Calculations on a sheet of SnMoS4 (+1.6% biaxial strain in its plane) with PET-MAD-S 1.6 (machine-learned potential) yield a strain energy per atom of 5.753 meV atom⁻¹ and a mean in-plane 2D stress (positive = tensile) of 1.601 N/m.
With GGA-PBEsol, we obtain for cubic Ba2PbUO6 (Fm-3m) a theoretical minimum direct band gap of 1.089 eV.
With MN12-SX, we obtain for monoclinic HgBiSb (C2/m) a theoretical bandgap of 0.00 eV.
Calculations on BaSr2MgTe4 (P2/m) with r2SCAN meta-GGA yield a bulk modulus K of 36 GPa.
Calculations on cubic Ba2UMgS6 (Fm-3m) with SevenNet-l3i5 (machine-learned potential) (remark: without LO-TO splitting) yield a highest-frequency Γ mode without LO–TO splitting of 374 1/cm.
Calculations on tetragonal CeSeF (P4/nmm) with GGA-PBEsol yield a density of 6.966 g/cm^3, an average nearest-neighbour interatomic distance of 2.688 Å, a cell length a of 3.988 Å, a unit cell dimension c of 7.135 Å and a mean distance between the selenium site and the 13 closest atoms of 3.217 Å. Experiment gives it a = 4.09 Å (powder XRD).
With GGA-PBEsol, we obtain for Hf6MoCo5 (Immm) an E_form of -0.36 eV per atom.
Calculations on tetragonal Sr3TiGeO7 (I4mm) with GGA-PBEsol yield a static k value of 43.9.
Calculations on tetragonal CdZn3S4 (I-42m) with PET-OMat-S (machine-learned potential) yield a single-crystal elastic constant C44 of 40.07 GPa, a Poisson's ratio (Voigt–Reuss–Hill average) of 0.303, an aggregate compressional wave velocity V_P of 4.966 km/s, an aggregate shear-wave velocity V_S of 2.640 km/s and a θ_D^el of 315.6 K.
Calculations on tetragonal Ca2NiCu3Ga4 (P-4m2) with MACE-MPA-0 (machine-learned potential) yield an E_form of -0.35 eV per atom.
Calculations on tetragonal ScPtAu2 (P4/mmm) (constrained to the ScPtPd2 lattice) with r2SCAN meta-GGA yield an average nearest-neighbour interatomic distance of 2.808 Å and a mean distance between the gold site and the 12 closest atoms of 2.811 Å.
With DFT-LDA, we obtain for monoclinic CuInSeS (C2) (ordering with P1 symmetry, 50% of pairs unlike) a theoretical bandgap of 0.00 eV. In the lab, CuInSeS (alloy, I-42d) shows a band gap of 1.2 eV.
With HSE06 hybrid DFT, we obtain for rhombohedral CoPd2PtTe6 (R-3) (at p = 1.5 GPa) a V/N of 22.4 Å³ per atom.
Calculations on hexagonal LuCuO2 (P63/mmc) with r2SCAN meta-GGA yield a single-crystal elastic constant C33 of 327.3 GPa, a single-crystal elastic constant C44 of 15.52 GPa and a Poisson's ratio (Voigt–Reuss–Hill average) of 0.367.
With vdW-DF-cx, we obtain for Ni3AuSn2 (P6/mmm) (P6/mmm order with 33% unlike pairs) (remark: doubtful: it includes the strain energy of another functional's geometry) an E_form of -0.08 eV per atom.
With vdW-DF2, we obtain for monoclinic Si3CSe8 (C2) a harmonic mean of the directional hole effective masses of 1.190 m₀, a polycrystalline shear modulus in the Voigt-Reuss-Hill approximation of 5.68 GPa, a VRH-averaged elastic modulus E of 15.20 GPa, a Poisson's ratio (Voigt–Reuss–Hill average) of 0.338 and an aggregate compressional wave velocity V_P of 2.695 km/s.